First-principles data

Q: What does LDA give for Pb2TaSnO6 (P4/mmm)?
A: The density of states within about 0.2 eV of the Fermi level is 0.353 states/eV per atom.

Q: What does PW91 give for TaPtTe4 (P2/m)?
A: The density of states within about 0.2 eV of the Fermi level is 0.614 states/eV per atom.

Q: What does TPSS give for δ-hafnium mononitride?
A: The density of states within about 0.2 eV of the Fermi level is 0.306 states/eV per atom, the mean Fermi velocity is 10.85 10⁵ m/s, the Drude plasma energy (mean over directions) is 9.221 eV and the resistivity times mean free path, ρλ (mean over directions) is 6.589 10⁻¹⁶ Ω m².
Experiment gives HfN (Fm-3m) a plasma energy of 7.3 eV (film, 295 K, Drude-Lorentz fit to published optical spectra).

Q: What does GGA-PBEsol give for V4CN3 (Pm-3m) (pressure: 7.5 GPa)?
A: The density of states within about 0.2 eV of the Fermi level is 0.691 states/eV per atom, the shear modulus (Hill average) is 211.1 GPa, the Young's modulus (Hill average) is 533.0 GPa, the elastic constant C11 is 783.4 GPa, the elastic constant C12 is 168.9 GPa and the elastic constant C44 is 163.6 GPa.

Task: estimate the GGA-PBE result for LuYNi4Si4 (C2/m) (-0.75% biaxial strain in the (001) plane).
Answer: density of states within about 0.2 eV of the Fermi level 0.619 states/eV per atom, energy relative to the unstrained cell 1.330 meV/atom and mean in-plane stress, positive in tension -2.151 GPa

Task: estimate the r²SCAN result for InGaAsSb (R3m) (+3.6% biaxial strain in (0001), no Poisson relaxation).
Answer: density of states within about 0.2 eV of the Fermi level 0.090 states/eV per atom

Task: estimate the r2SCAN+D3(BJ) result for AgAlO2 (P4/mmm) (on the lattice of AgGaO2) (remark: doubtful).
Answer: density of states within about 0.2 eV of the Fermi level 0.094 states/eV per atom

Q: What does GGA-PBEsol give for Hf2TiCN2 (I4mm) (+1% biaxial strain in (001), no Poisson relaxation)?
A: The density of states within about 0.2 eV of the Fermi level is 0.328 states/eV per atom, the energy relative to the unstrained cell is 4.621 meV/atom and the mean in-plane stress, positive in tension is 6.636 GPa.

Q: What does rVV10 give for TiNbN2 (P4/mmm) (-2% uniaxial strain along [100])?
A: The density of states within about 0.2 eV of the Fermi level is 0.495 states/eV per atom, the mean Fermi velocity is 7.346 10⁵ m/s and the uniaxial stress, positive in tension is -6.024 GPa.

Q: What does PBE+D3(BJ) give for ordered MnSe0.25Te0.75 (P4mm) (in the Fe4SeTe3 lattice)?
A: The density of states within about 0.2 eV of the Fermi level is 0.756 states/eV per atom, the spin polarisation near the Fermi level is 58.97 % and the largest spin moment on one atom is 1.615 μB.

Task: estimate the r2SCAN+rVV10 result for TaWS4 (P2/m).
Answer: density of states within about 0.2 eV of the Fermi level 0.481 states/eV per atom

Task: estimate the AM05 result for HfMoN2 (P-3m1).
Answer: density of states within about 0.2 eV of the Fermi level 0.318 states/eV per atom

Task: estimate the GGA-PBE result for PtCo5Al2 (R-3m).
Answer: density of states within about 0.2 eV of the Fermi level 1.048 states/eV per atom, spin polarisation near the Fermi level -60.45 % and largest spin moment on one atom 1.840 μB

Q: What does rev-vdW-DF2 give for MoReSe4 (Cm)?
A: The density of states within about 0.2 eV of the Fermi level is 0.433 states/eV per atom.

Q: What does AM05 give for InSb (indium(III) antimonide) (Immm)?
A: The density of states within about 0.2 eV of the Fermi level is 0.396 states/eV per atom and the mean Fermi velocity is 12.30 10⁵ m/s.

Task: estimate the PBE+SOC result for a nanosheet of NbWSe4.
Answer: density of states within about 0.2 eV of the Fermi level 0.578 states/eV per atom